Simulation summary

| formula | space group | case | theory | remark | result | expt. |
|---|---|---|---|---|---|---|
| Si2COS | Cc, #9 | - | LAK | - | hole eff. mass (directional harmonic avg.) 1.984 m0 | - |
| LuRh3B2 | P6/mmm | - | r2SCAN | - | V/N 12.9 Å³/atom | - |
| MoSTe | Cm, #8 | - | PBE+D3(BJ) | - | mean layer spacing 6.625 Å | - |
| CoFe | Cmmm | (010) surface, 16.0 Å film | PBEsol | - | calculated band-gap energy 0.00 eV | bulk CoFe (phase not stated): band gap = 0 eV (metallic, no gap) |
| AlGa5N6 | P31m, #157 | C_{N} center (site 1 of 3), 5.56% C | PBE | doubtful: the moment doesn't fit the electron count, so bands are partly filled on this k-mesh | net magnetic moment of the simulation cell (spin only) 0.847 Bohr magnetons; largest local spin magnetic moment μ_spin 0.298 Bohr magnetons | - |
| Si4GeC3 | P-43m, #215 | N_{Ge} center, 1 in 4 | PET-OMAD-S (machine-learned potential) | - | substitution energy -4.30 eV | - |
| δ′-dititanium nitride(110) surface | - | 4.4 Å film | PBEsol | - | specific surface energy 3.00 J/m2 | - |
| MgCdSe2 | Pmn21 | - | HSE06@PBE | - | calculated band-gap energy 2.28 eV | - |
| TiMo | Cmmm | (010) surface, 7.0 Å film | EAM (force field) | - | specific surface energy 1.76 J/m2 | - |
| Ti2NbTa2C5 | R3m | B substituting for C (next to 3 Nb and 3 Ta), 20% B | PBE | - | average DOS within approximately ±0.4 eV of the Fermi level 0.302 states/eV per atom | - |
| ordered BeSe0.5S0.5 | P-4m2, #115 | - | PBEsol | - | V/N 15.5 Å³/atom | - |
| AlCd2Pd | Pm, #6 | - | PBEsol | - | formation energy per atom -0.28 eV/atom | - |
| SnWS3Se | - | 2D sheet | LDA | doubtful | workfunction 6.01 eV | - |
| Al2InP3 | P3m1, #156 | - | LAK | - | calculated maximum bandgap in the neighbourhood of the Fermi energy 2.013 eV; calculated energy gap between occupied and unoccupied states 2.013 eV | - |
| PbTaSe2 | P-6m2, #187 | - | PBEsol | - | V/N 23.7 Å³/atom | volume = 23.96 Å³/atom (diffraction) |
| rock-salt HfC | Fm-3m | (110) surface, 8.2 Å film | WC | - | workfunction 3.77 eV | HfC (Fm-3m): work function = 4 eV |
| Zn2CdMgSi2O8 | C2/m, #12 | - | PBEsol | - | CBM effective mass 0.31 m0 | - |
| monoclinic GaInO3 | C2/m, #12 | - | SCAN | - | calculated band-gap energy 2.25 eV | band gap = 3.3 eV (β-Ga2O3 type, approximate) |
| GeSi4C(11-20) surface | P3m1, #156 | 5.5 Å film | PBEsol | - | workfunction 4.85 eV | - |
| ZnMnK4Te4 | I222, #23 | - | BLYP | doubtful: it includes the strain energy of another functional's geometry | E_mix (ref. K2MnTe2 and K2ZnTe2, both C2/c) -5.224 meV per atom | - |
| 3R-molybdenum(IV) selenide | - | 2D sheet, 1 layer | PW91 | - | calculated band-gap energy 1.56 eV | MoSe2 (R3m): optical gap = 1.54 eV (nanostructure, 1 layer, photoluminescence) |
| carborundum(11-20) surface | P-6m2, #187 | 6.2 Å film | vdW-DF | - | E_vac − E_CBM 4.35 eV | SiC (4H, P63mc): electron affinity = 3.6 eV (300 K) |
| ScCdInO4 | R3m | - | LDA | - | CBM effective mass 0.22 m0 | - |
| Sb2SeTe2 | R3m, #160 | 2D sheet, 1 layer | r²SCAN+D3(BJ) | doubtful | ionization potential 5.04 eV | - |
| MoTiSeTe3 | P3m1, #156 | P_{Se} center, 1 in 4 | rev-vdW-DF2 | - | cell length a 3.557 Å; c-axis length 13.57 Å; average of the 3 shortest interatomic distances from the doping site 2.431 Å; volume change per atom -0.721 % | - |
| Cs3RbF4 | Pm-3m | - | AM05 | - | calculated band-gap energy 5.49 eV | - |
| Mn2CoZnF8 | P2/m | - | PBE | - | largest local spin magnetic moment μ_spin 4.479 Bohr magnetons; E_mix (ref. Co3ZnF8 and Mn3ZnF8, both P2/m) 3.429 meV per atom | - |
| NiPtIr2Si4 | Pm, #6 | Ru_{Ir} center (next to 2 Ir, 2 Ni and 6 Si), 1 in 8 | PBEsol | - | average DOS within approximately ±0.4 eV of the Fermi level 0.251 states/eV per atom | - |
| SnZrSr2O6 | C2/m, #12 | - | optB86b-vdW | - | hole eff. mass (directional harmonic avg.) 2.148 m0 | - |
| CoCaSi2O6 | C2/c, #15 | - | PBEsol | - | formation energy per atom -2.53 eV/atom | - |
| Pt2HfSeTe5 | P3m1, #156 | I_{Te} center (site 4 of 5), 1 in 20 | PBE+D3(BJ) | - | cell length a 3.968 Å; c-axis length 16.90 Å; average of the 3 shortest interatomic distances from the doping site 2.795 Å; volume change per atom 1.007 % | - |
| Al2GaPSbAs | P1, #1 | - | MACE-MPA-0+D3(BJ) (machine-learned potential) | - | bulk modulus 78 GPa | - |